compound, symmetry, method, volume [Å³ per atom], experiment
ZrRuSi, F-43m, PBEsol, 18.0, ZrRuSi (P-62m): volume 15.78 Å³/atom (diffraction)